Calculated properties

SrAgZn$_2$Sn [Imm2, no. 44] was studied in r2SCAN meta-GGA, where its volume equals 22.8 Å³ per atom.
Within r²SCAN+rVV10, Rb$_2$MgPa$_2$Te$_6$ [C2/m, no. 12] is found to have a volume of 39.7 Å³ per atom.
MgGa2Br8 [C2/c] was studied in r²SCAN+rVV10, where its volume equals 30.2 Å³ per atom.
Rb$_3$AcTh$_2$Te$_6$ [C2/m, no. 12] was studied in r²SCAN+rVV10, where its volume equals 39.2 Å³ per atom.
Within r²SCAN+rVV10, C$_{10}$H$_{15}$NO$_2$S [P2$_1$, no. 4] is found to have a volume of 8.6 Å³ per atom.
C$_{12}$H$_9$MnO$_3$S [P2$_1$/m, no. 11] was studied in r²SCAN+rVV10, where its volume equals 10.6 Å³ per atom.
Within r2SCAN meta-GGA, InAl$_2$Ge$_2$ [P-3m1, no. 164] is found to have a volume of 21.4 Å³ per atom.
Within r2SCAN meta-GGA, CsCl-type CoSi [Pm-3m, no. 221] is found to have a volume of 10.6 Å³ per atom.
Within r2SCAN meta-GGA, Sr$_2$MgPd$_2$ [Fdd2, no. 43] is found to have a volume of 25.9 Å³ per atom.
PtSi [I4/mcm, no. 140] was studied in r2SCAN meta-GGA, where its volume equals 19.6 Å³ per atom. Experiment gives PtSi (Pnma) a volume of 14.95 Å³/atom (diffraction).
Within r2SCAN meta-GGA, Ba$_4$Zn$_3$Ga [Pmm2, no. 25] is found to have a volume of 34.6 Å³ per atom.
C$_3$H$_6$N$_2$O$_4$ [P2$_1$/c, no. 14] was studied in r²SCAN+rVV10, where its volume equals 8.7 Å³ per atom. As measured, it has a volume of 9.26 Å³/atom (100 K, diffraction).